Computed values

With PET-OMAD-S (machine-learned potential), we obtain for Pt3CuAl6 in P3m1 a shear modulus (Hill average) of 70.14 GPa, a Young's modulus (Hill average) of 179.5 GPa, an elastic constant C11 of 222.8 GPa, an elastic constant C12 of 95.33 GPa, an elastic constant C13 of 76.61 GPa and an elastic constant C33 of 279.7 GPa. With r2SCAN, we obtain for the Mg_Ti defect (next to 6 Pt, 4 Ti and 2 Zn) in orthorhombic intermetallic Ti₃Pt₂Zn in Pmma (1 out of 12) a density of states within about 0.4 eV of the Fermi level of 0.651 states/eV per atom, a spin polarisation near the Fermi level of 11.70 %, a net spin moment of the cell of 6.923 μB and a largest spin moment on one atom of 0.689 μB. Calculations on TiS in P63/mmc with PBEsol yield a density of states within about 0.4 eV of the Fermi level of 0.549 states/eV per atom. Calculations on tetragonal ordered CdSe₀.₈Te₀.₂(100) in I4̄ (14.6 Å slab) with LDA yield an ionization potential of 5.69 eV. Calculations on the Pt_Ir defect in cubic intermetallic Sr₂Ca₆Ir in Fm3̄m (1 out of 4) with HSE06 yield a substitution energy of -1.26 eV. Calculations on the C_Ge⁰ defect (site 2 of 7) in orthorhombic Ge₇C in Imm2 (C-rich limit, 32-atom supercell) with LDA (remark: doubtful: it includes the strain energy of another functional's geometry) yield a defect formation energy of 3.17 eV. Calculations on tetragonal BaCuSF in P4/nmm with HSE06 yield a theoretical smallest direct gap of 2.826 eV. Experiment gives BaCuSF (P4/nmm) an optical gap of 3.2 eV (at about 300 K). Calculations on hexagonal V₄GaC₃ (vanadium gallium carbide) in P6₃/mmc with optB88-vdW yield a density of states within about 0.4 eV of the Fermi level of 0.439 states/eV per atom. Calculations on the Pb_Pd defect in cubic antiperovskite PdCu₃N (1 out of 8) with PBEsol yield a density of states within about 0.4 eV of the Fermi level of 0.201 states/eV per atom. Calculations on monoclinic intermetallic Ca₄PdIn in C2/c with MACE-MPA-0 (machine-learned potential) yield an energy of formation of -0.45 eV per atom. Calculations on a (010)-oriented surface of monoclinic Cu₂CdIn₂Se₅ (copper cadmium indium selenide) in Cm (6.2 Å slab) with PBEsol (remark: doubtful: the gap is so narrow that the bands may be crossed or inverted) yield a theoretical band gap of 0.04 eV. Calculations on S substituting for Se (next to 2 Hf and 1 Te) in a sheet of HfTeSe4 (1 in 24) with r2SCAN yield a lattice constant a of 3.847 Å, a lattice constant b of 6.814 Å, a height between the outermost atoms of 3.199 Å, a mean distance from the doped site to its 3 nearest neighbours of 2.605 Å and a change in area per atom of -0.274 %. Calculations on the Mo_In defect in delafossite CuInO₂ in R3̄m (1 out of 7) with AM05 yield a net spin moment of the cell of 2.926 μB and a largest spin moment on one atom of 2.275 μB. Calculations on the (110) surface of Al2SbBi in I-42d (8.8 Å film) with sX-LDA yield a theoretical smallest direct gap of 1.338 eV. With PBEsol, we obtain for hexagonal CoWP₂ (cobalt tungsten phosphide) in P6₃/mmc an energy of formation of -0.62 eV per atom. Calculations on cubic intermetallic PtInGa in F4̄3m with PBEsol yield an energy of mixing from PtIn2 and PtGa2 in the Fm-3m structure of 47.91 meV/atom.